DFT results

With revTPSS, we obtain for tetragonal PbBrF (lead fluorobromide) [P4/nmm, No. 129] an a-axis length of 4.192 angstrom and a unit-cell parameter c of 7.577 angstrom. When it is measured, a = 4.19, c = 7.61 Å (E0_1 type).

Calculations on monoclinic CuP₂ (copper diphosphide) [P2₁/c, No. 14] with DFT (r2SCAN) yield an a-axis length of 5.772 angstrom, a cell length b of 4.796 angstrom, a unit-cell parameter c of 7.513 angstrom and a β of 112.51 °. Experiment gives it a = 5.8, b = 4.806, c = 7.526 Å (X-ray diffraction, on the paper's own axes).

Calculations on tetragonal Cr₅B₃ [I4/mcm, No. 140] with r2SCAN+D3 yield an a-axis length of 5.390 angstrom and a unit-cell parameter c of 9.823 angstrom. Experiment gives it a = 5.473, c = 10.079 Å (single crystal, 294 K, single-crystal X-ray diffraction).

Calculations on paramelaconite (Cu₄O₃) with DFT (r2SCAN) (remark: in a magnetic state that probably isn't this functional's lowest, since another run in it finds one of lower formation energy) yield an a-axis length of 5.835 angstrom and a unit-cell parameter c of 9.821 angstrom. As measured, it has a = 5.837, c = 9.932 Å (paramelaconite).

With PBE0, we obtain for alpha-copper(I) thiocyanate an a-axis length of 6.744 angstrom, a cell length b of 11.006 angstrom and a unit-cell parameter c of 7.317 angstrom. Measurements on it find a = 6.662, b = 10.994, c = 7.224 Å (diffraction, on the paper's own axes).

Calculations on covellite copper(II) sulfide with vdW-DF3-opt2 yield an a-axis length of 3.782 angstrom and a unit-cell parameter c of 16.372 angstrom. When it is measured, a = 3.8, c = 16.36 Å (covellite).

Calculations on Mn3O4 [I41/amd] with revPBE+D3 (remark: D3 may have made this false) yield an a-axis length of 5.736 angstrom and a unit-cell parameter c of 9.476 angstrom. In experiments on it, a = 5.762, c = 9.439 Å (tetragonal).

With AM05, we obtain for chalcopyrite copper aluminum ditelluride an a-axis length of 6.017 angstrom and a unit-cell parameter c of 11.967 angstrom. As measured, CuAlTe2 (I-42d) has a = 5.976, c = 11.8 Å (chalcopyrite, 298 K).

With DFT (r2SCAN), we obtain for cubic Ni₂HfGa [Fm3̄m, No. 225] an a-axis length of 6.016 angstrom. Measurements on Ni2HfGa (Fm-3m) find a = 6.045 Å (diffraction).

Calculations on antifluorite potassium selenide with HSE06+D3 yield an a-axis length of 7.506 angstrom. Experiment gives K2Se (Fm-3m) a = 7.676 Å (antifluorite).

With MS2, we obtain for rock-salt BaO [Fm-3m] an a-axis length of 5.528 angstrom. When BaO (Fm-3m) is measured, a = 5.496 Å (rocksalt).

With DFT (PBE), we obtain for NaV2O5 [Pmmn] an a-axis length of 3.598 angstrom, a cell length b of 11.370 angstrom and a unit-cell parameter c of 5.092 angstrom. In the lab, it shows a = 3.611, b = 11.303, c = 4.753 Å (diffraction, on the paper's own axes).